Computed values

Crystal & Space group & Theory & Formation energy [eV atom⁻¹] & measured \\
\hline
Heusler Fe2MnSi & - & MACE-MPA-0 (a learned potential that was trained on PBE), at its own relaxed structure and not DFT's & -0.32 & - \\
Ru2VGe & Fm-3m, cubic & r2SCAN & -0.42 & - \\
TlPbI3 & Cmcm, orthorhombic & PBEsol & -0.60 & - \\
CdGeP2 chalcopyrite & - & vdW-DF-cx & -0.08 & formation enthalpy = -97.2 kJ/mol \\
Ag6Mo10O33 & P-1 & HSE06+D3 & -1.49 & - \\
Li2Pd3B & P4_332, cubic & revPBE+D3 & -0.48 & - \\
KAsSe2 & Cc, monoclinic & r²SCANh & -0.74 & - \\
ErCl3 & C2/m, monoclinic & PET-OMat (a learned potential that was trained on PBE), at its own relaxed structure and not DFT's & -2.29 & formation enthalpy = -231.8 kcal/mol (298 K, solution calorimetry) \\
CaZnOS & P6_3mc, hexagonal & SCAN & -2.09 & - \\
A15 V3Si & Pm-3n, cubic & revPBE+D3 & -0.57 & formation enthalpy = -36.9 kcal/mol (298 K) \\
LiMgVO4 & Cmcm & revPBE & -2.40 & - \\
Pb7Bi4Se13 & C2/m, monoclinic & vdW-DF3-opt2 & -0.47 & - \\
Li2O & Fm-3m, cubic & SCAN & -2.02 & formation enthalpy = -2.066 eV/atom (cubic, 298.15 K) \\
rock-salt CaSe & - & r²SCAN0 & -2.42 & formation enthalpy = -368.2 kJ/mol (B1, 298.15 K) \\
GdNi & Cmcm, orthorhombic & LDA & -0.41 & formation enthalpy = -60 kJ/mol (298 K, high temperature calorimetry) \\
fluorite-type SrCl2 & Fm-3m & PBE+D3 & -2.68 & formation enthalpy = -829 kJ/mol, or -2.86 eV/atom (298 K) \\
monoclinic W18O49 & - & PBEsol & -2.21 & formation enthalpy = -13800 kJ/mol, or -2.13 eV/atom (monoclinic) \\
H4B2O4 & P2_1/c, monoclinic & LDA & -1.61 & H4B2O4 (phase not stated): formation enthalpy = -335.6 kcal/mol, or -1.455 eV/atom (single crystal, 298 K, reaction calorimetry) \\
wolframite NiWO4 & - & optB88-vdW & -1.92 & formation enthalpy = -270.9 kcal/mol, or -1.958 eV/atom (298 K) \\
cubic double perovskite Ba2YbTaO6 & - & BLYP & -3.14 & - \\
rock-salt AgBr & Fm-3m & r2SCAN & -0.46 & formation enthalpy = -100 kJ/mol, or -0.518 eV/atom (298 K) \\
CaI2 & P-3m1 & HSE06, corrected for spin-orbit coupling & -1.79 & formation enthalpy = -127.8 kcal/mol (CdI2 type, 298 K) \\
rock-salt ThN & - & PET-OMATPES (a learned potential that was trained on r²SCAN), at its own relaxed structure and not DFT's & -1.74 & formation enthalpy = -93.5 kcal/mol, or -2.03 eV/atom (single crystal, 298 K) \\
MoOCl2 & C2/m, monoclinic & HSEsol & -1.39 & formation enthalpy = -126 kcal/mol (298 K) \\
DyVO4 & I4_1/amd, tetragonal & PBE & -3.05 & - \\
AlB2-type HfB2 & P6/mmm & HSEsol & -1.13 & formation enthalpy = -328.5 kJ/mol (298 K, fluorine bomb calorimetry) \\
rock-salt RbCl & Fm-3m & rVV10 & -2.14 & formation enthalpy = -430.5 kJ/mol (298 K) \\
K3GdF6 & P21/c & revPBE+D3 & -3.31 & - \\
EuRu4Sb12 & Im-3, cubic & PBE0 & -0.47 & - \\
TaCl3 & C2/m, monoclinic & LAK & -1.53 & TaCl3 (phase not stated): formation enthalpy = -130.5 kcal/mol (298 K) \\
211 MAX phase Ta2AlC & - & revPBE+D3 & -0.56 & - \\
BaNd2ZnO5 & I4/mcm, tetragonal & RPBE & -2.56 & - \\